Simulation summary

Calculations on a (310)-oriented surface of tetragonal Se1 Te4 Zn5 [I4̄, tetragonal] with r2SCAN+rVV10 yield a surface energy of 0.58 J/m².
Calculations on stannite Cu2ZnSiS4 [I-42m] (face: (0 0 1)) with r2SCAN+rVV10 yield a surface energy of the lowest termination of (001) of 0.68 J/m².
With r2SCAN+rVV10, we obtain for In2TeS4 [I4/m] a volume of 25.6 Å³ per atom.
With r²SCAN, we obtain for a (111̄)-oriented surface of monoclinic Te8 Ti5 [C2/m, monoclinic] an ionization potential of 4.79 eV.
Calculations on cubic Ba1 Ge1 Si1 [P2₁3, cubic] with r²SCAN yield a volume of 26.7 Å³ per atom.
With r²SCAN, we obtain for a (110)-oriented surface of half-Heusler LiMgP a surface energy of 0.85 J/m².
Calculations on a (010)-oriented surface of monoclinic Fe2 Mn5 [C2/c, monoclinic] with r²SCAN yield a surface energy of 1.98 J/m².
With r²SCAN, we obtain for monoclinic O5 Sn2 W1 [P2₁/c, monoclinic] an energy of formation of -1.86 eV per atom.
With r²SCAN, we obtain for a (103)-oriented surface of tetragonal Cu1 Ge2 Zr1 [P4/nmm, tetragonal] a work function of 4.40 eV.
Calculations on trigonal F1 Li2 O2 Ti1 [P3̄m1, trigonal] with r²SCAN yield an elongation of the equilibrium shape of 1, a flatness of the equilibrium shape of 1.028, a mean surface energy of the equilibrium shape of 0.80 J/m², a formation energy of a 5 nm particle of -2.880 eV per atom and a sphericity of the equilibrium shape of 0.82.
Calculations on triclinic Al1 Bi17 In6 O36 [P1, triclinic] with r2SCANh yield a volume of 16.2 Å³ per atom.
With r²SCAN, we obtain for orthorhombic Ba1 O4 Y2 [Pnma, orthorhombic] an energy of formation of -3.59 eV per atom.
Calculations on tetragonal Ge1 In2 N4 Zn1 [I4̄2m, tetragonal] with derived from a search for surface states (r2SCAN) (remark: may differ on a face or cut of like energy) yield a share of the crystal's semilocal gap that the face keeps of 86 %.
Calculations on rhombohedral Er2 Ge1 S1 [R3̄m, rhombohedral] with r²SCAN yield a density of 8.06 g/cm³, an energy above competing phases of 38 meV/atom and a states at Fermi level of 0.18 per eV per atom.
With r²SCAN, we obtain for orthorhombic Mn1 Os3 [Pmmm, orthorhombic] a volume of 13.8 Å³ per atom.
Calculations on the (10-14) surface of SrGaGe [P63/mmc] with RPBE yield an adsorption energy of N by RPBE of 0.42 eV.
Calculations on the (310) surface of LuRu [Pm-3m] with r²SCAN yield a surface energy of 1.99 J/m².
With r²SCAN, we obtain for a (102)-oriented surface of tetragonal As1 Cu3 Se4 [I4̄2m, tetragonal] a surface energy of 0.29 J/m².
With r²SCAN, we obtain for tetragonal Ce1 Cu2 Sn2 [P4/nmm, tetragonal] a largest atomic moment of 1.03 μB, a magnetisation of 0.00 T, a size of the spin polarisation at Fermi level of 0.00 % and a lead of parallel spins over the best other order of -5 meV per magnetic atom.
With r²SCAN, we obtain for B2 ScCd [Pm3̄m, cubic] a density of 5.98 g/cm³, an energy above competing phases of -66 meV/atom, a cohesive energy of 2.87 eV/atom and a states at Fermi level of 0.81 per eV per atom.
With r2SCAN+rVV10, we obtain for β-PbO a density of 9.64 g/cm³, an energy above competing phases of -193 meV/atom and a cohesive energy of 4.24 eV/atom. In experiments on it, the density is 9.64 g/cm³ (yellow, orthorhombic (massicot), 303 K, X-ray) and the cohesive energy is 3.4134 eV per atom (yellow, 0 K).
With r²SCAN, we obtain for a (110)-oriented surface of triclinic Nb8 O48 Sb7 Sc1 Ti8 [P1, triclinic] a surface energy of 0.88 J/m².
Calculations on the (010) surface of RbYZnTe3 [Cmcm] with r²SCAN (remark: may be polar) yield a surface energy of 0.57 J/m².
Calculations on monoclinic Ag2 Be1 Se4 Si1 [Pc, monoclinic] with HSE yield a calculated least direct gap of 2.53 eV and a calculated band gap with spin-orbit coupling of 2.47 eV.
With r²SCAN, we obtain for NiAs-type TiSb [P63/mmc] a density of 6.39 g/cm³, an energy above competing phases of -54 meV/atom, a cohesive energy of 4.18 eV/atom and a states at Fermi level of 0.77 per eV per atom.
Calculations on cubic B6 Co21 In2 [Fm3̄m, cubic] with r²SCAN yield a largest atomic moment of 2.13 μB, a magnetisation of 1.14 T, a size of the spin polarisation at Fermi level of 53 % and a lead of parallel spins over the best other order of 28 meV per magnetic atom.
Calculations on tetragonal N4 Sc3 U1 [I4/mmm, tetragonal] with r²SCAN yield a Young's modulus of 325 GPa.
Calculations on orthorhombic Nb1 O4 Ru1 [Cmmm, orthorhombic] with r²SCAN yield a density of 6.33 g/cm³, an energy above competing phases of 97 meV/atom, a cohesive energy of 6.05 eV/atom and a states at Fermi level of 0.34 per eV per atom.
Calculations on the (01-12) surface of Ti3Cu4Al2 [P-3m1] with r²SCAN yield a surface energy of 2.01 J/m².
With GGA-PBEsol, we obtain for orthorhombic Cr1 F48 Ge7 Sn8 [Fmmm, orthorhombic] an energy of formation of -2.38 eV per atom.
Calculations on Tl [P63/mmc] with r2SCAN+rVV10 yield a volume of 29.0 Å³ per atom. As measured, Tl (P63/mmc) has a volume of 28.04 Å³/atom (5 K, diffraction).
Calculations on tetragonal Mg1 P2 [P4₁2₁2, tetragonal] with r²SCAN yield a net moment of 0.00 μB per atom.